compound  space group  case  method  remark  result  measured
BeZnO2  I-42d, no. 122  (110) surface plane, 9.0 Å film  DFT-LDA  doubtful: it includes the strain energy of another functional's geometry  surface energy 1.75 J/m2  -
w-boron nitride  P63mc, no. 186  (11-20) surface plane, 7.7 Å film  DFT (PBE)  -  calculated smallest direct gap 4.252 eV  BN (hexagonal (h-BN), P63/mmc): smallest direct gap 6.4 eV (film, 300 K, photocurrent spectroscopy)
HfRu  -  slab model of the (110) surface, about 11 Å thick  DFT (r2SCAN)  -  density of states within about 0.2 eV of the Fermi level 0.537 states/eV per atom  -
NaO3Br  P213, no. 198  -  DFT-LDA  doubtful: it includes the strain energy of another functional's geometry  formation energy -0.95 eV/atom  formation enthalpy -334.09 kJ/mol (298 K)
wurtzite BAs  P63mc  -  HSE06@PBE  -  calculated band gap 1.76 eV  BAs (cubic, F-43m): band gap 1.81 eV
SbCrO3  R32, no. 155  -  DFT (PBE)  -  density 5.865 g/cm³; mean distance to the nearest neighbour 2.087 Å; lattice constant a 5.518 Å; lattice constant c 14.29 Å; mean distance from Sb to its 6 nearest neighbours 2.316 Å  -
CdHgSSe  R3m  (11-20) surface, 6.5 Å film  DFT (PBE)  -  electron affinity 4.46 eV  -
CdZnSe2  R3m, no. 160  -  DFT (PBE)  -  lattice constant a 4.208 Å; lattice constant c 20.79 Å; density 5.247 g/cm³; mean distance to the nearest neighbour 2.533 Å; shortest distance between two atoms 2.474 Å  -
InAlN2  P3m1, no. 156  (11-20) surface plane, 5.0 Å film  DFT (PBE)  -  ionization potential 5.18 eV  -
Mg2Sn2As3  R3m, no. 160  -  DFT (PBE)  -  lattice constant a 4.056 Å; lattice constant c 35.36 Å  -
CsCl (caesium chloride)  -  slab model of the (110) surface, about 8 Å thick, with Tl for the outermost Cs  DFT-LDA  -  electron affinity 4.15 eV  -
SrNi2Ge2  I4/mmm, no. 139  (100) surface plane, 8.4 Å film  DFT (PBEsol)  -  density of states within about 0.2 eV of the Fermi level 0.584 states/eV per atom  -
TiPdSi2  P21/m, no. 11  -  DFT (PBEsol)  doubtful: it includes the strain energy of another functional's geometry  formation energy -0.55 eV/atom  -
β-cobalt metal  -  (111) surface plane, 12.0 Å film  DFT (PBE)  doubtful: it includes the strain energy of another functional's geometry  surface energy 2.08 J/m2  Co (Fm-3m): mean surface energy 2.282 J/m² (high temperature, near melting point)
L12 LaPb3  Pm-3m, no. 221  (111) surface plane, 5.7 Å film  DFT (PBE)  doubtful  density of states within about 0.2 eV of the Fermi level 0.810 states/eV per atom  -
V2Sn2S6TeSe  P3m1, no. 156  -  rVV10  -  calculated band gap 0.00 eV  -